Lattice constant c: theory against experiment

LaAl3 (P63/mmc)
- calculated, r2SCAN meta-GGA: 9.109 Å
- experiment: 4.616 Å (hexagonal, precipitate in Ti alloy)
- experiment: 4.609 Å (powder, X-ray diffraction)

RbPrS2 (R-3m)
- calculated, DFT (PBEsol): 22.67 Å
- experiment: 22.87 Å (α-NaFeO2 type, X-ray diffraction)

ilmenite-type ZnSiO3 (R-3)
- calculated, HSE06 hybrid DFT: 13.81 Å
- calculated, DFT (PBEsol): 13.77 Å
- calculated, r2SCAN meta-GGA: 13.77 Å
- experiment: 13.757 Å (ilmenite)

RbYbO2 (R-3m)
- calculated, HSE06 hybrid DFT: 19.44 Å
- calculated, r2SCAN meta-GGA: 19.42 Å
- experiment: 19.2 Å (α-NaFeO2 type)
- experiment: 19.24 Å (diffraction)

YbZn2As2 (P-3m1)
- calculated, r2SCAN meta-GGA: 6.815 Å
- experiment: 6.961 Å (powder, Guinier X-ray diffraction)

LaZn2Al2 (I4/mmm)
- calculated, DFT (PBEsol): 10.86 Å
- calculated, r2SCAN meta-GGA: 10.94 Å
- experiment: 11.015 Å (diffraction)

LaRhSn (P-62m)
- calculated, DFT (PBEsol): 4.211 Å
- calculated, r2SCAN meta-GGA: 4.231 Å
- experiment: 4.222 Å (powder X-ray diffraction)
- experiment: 4.217 Å (ZrNiAl type, X-ray powder diffraction)

Ba3GdInS6 (R-3c)
- calculated, PBE+U: 13.95 Å
- experiment: 13.816 Å (K4CdCl6 type)